crystal, space group, case, experiment, theory, remark, result
hexagonal diamond silicon, No. 194, [1-100]–[0001] shear strain: +3%, -, SCC-DFTB (tight binding), -, total energy per atom referenced to zero strain 3.053 meV per atom; shearing stress 1.600 GPa
trigonal lithium iodide (LiI), No. 164, "under uniaxial strain of +1% in the [1-100] direction, other dimensions fixed", "LiI (Fm-3m): highest zone-centre phonon 144 cm⁻¹ (film, far-infrared transmission)", vdW-DF2, without LO-TO splitting, highest optical phonon frequency at Γ 272 cm^-1
LaY5Al4, P4/mmm, -, -, r2SCAN, -, enthalpy of formation -0.37 eV atom⁻¹
monoclinic Co₃NCl₂I, No. 6, -, -, LDA, doubtful: it includes the strain energy of another functional's geometry, enthalpy of formation -0.32 eV atom⁻¹
triclinic CuC₂NH₂I, No. 2, -, -, rVV10, doubtful, conduction-band effective mass 1.84 m₀
tetragonal Hf₂LaBaO₅, No. 123, -, -, PBEsol, -, electronic density of states near the Fermi level (within about 0.2 eV) 0.199 states/eV per atom; G_H 87.04 GPa; VRH Young's modulus 219.4 GPa; C11 378.0 GPa; C12 111.2 GPa; C13 64.05 GPa
tetragonal Al₅RhY, No. 123, -, -, MACE-MPA-0 (machine-learned potential), without LO-TO splitting, highest optical phonon frequency at Γ 351 cm^-1
tetragonal AgRbTe, No. 129, -, -, HSE06, -, calculated band-gap energy 1.58 eV
cubic CoCaLiH₆, No. 216, "biaxial ε_∥ = +2%, (110) plane", -, PBEsol, -, cell volume per atom 8.5 Å^3/atom
triclinic HgCd₅S₄Te₂, No. 1, -, -, r2SCAN, -, lowest Γ-point phonon frequency excluding acoustic modes (imaginary reported as negative) 30.01 cm^-1
A15 SnMo₃, No. 223, "biaxial ε_∥ = +1.6%, (110) plane", -, HISS, -, "electronic density of states near the Fermi level (within about 0.2 eV) 0.474 states/eV per atom; total energy per atom referenced to zero strain 11.29 meV per atom; average in-plane normal stress (+ tensile, − compressive) 6.839 GPa"
tetragonal Sn₂Sr, No. 141, -, -, WC, -, electronic density of states near the Fermi level (within about 0.2 eV) 0.472 states/eV per atom